DFT results

Crystal, Symmetry, Case, measured, Functional, Remark, Result
CeCuGe, P63/mmc, -, "ordered moment 1.11 μB (for Ce, 1.5 K, neutron powder diffraction)", GAM, doubtful: it relaxed to a cell whose proportions differ from the given one's by over 8%, DOS near EF (about ±0.2 eV) 2.815 states/eV per atom; DOS spin polarization near EF 81.31 %; max. atomic spin moment ms 1.009 Bohr magnetons
NaCa4B3N6, Im-3m, -, -, rVV10, without LO-TO splitting, maximum zone-center phonon frequency (no LO-TO splitting) 1727 1/cm
BeCu2Cl4, I-42m, 16 GPa, -, HSE03, -, mean atomic volume 15.6 Å³ per atom
Ir2ZnGe, Fm-3m, -, -, HSE06, doubtful: it includes the strain energy of another functional's geometry, enthalpy of formation -0.33 eV per atom
BAl2P2As, P3m1, -, -, PET-MAD-S 1.6+D3(BJ) (machine-learned potential), -, VRH shear modulus G 57.60 GPa; Young's modulus (Voigt–Reuss–Hill average) 143.0 GPa; C11 161.9 GPa; C12 49.94 GPa; C13 46.81 GPa; C33 226.3 GPa
CuS, F-43m, -, "CuS (P63/mmc): highest zone-centre phonon 475 cm⁻¹ (film, Raman spectroscopy)", r2SCAN, without LO-TO splitting, maximum zone-center phonon frequency (no LO-TO splitting) 274 1/cm
C, Fd-3m, -, "smallest direct gap 7.3 eV (diamond, Γ25'v to Γ15c)", v2-sregTM, -, "theoretical direct gap Eg,dir 5.733 eV"
Ag2PbGeCl6, R3, -, -, EV93, -, effective mass of electrons 1.04 mₑ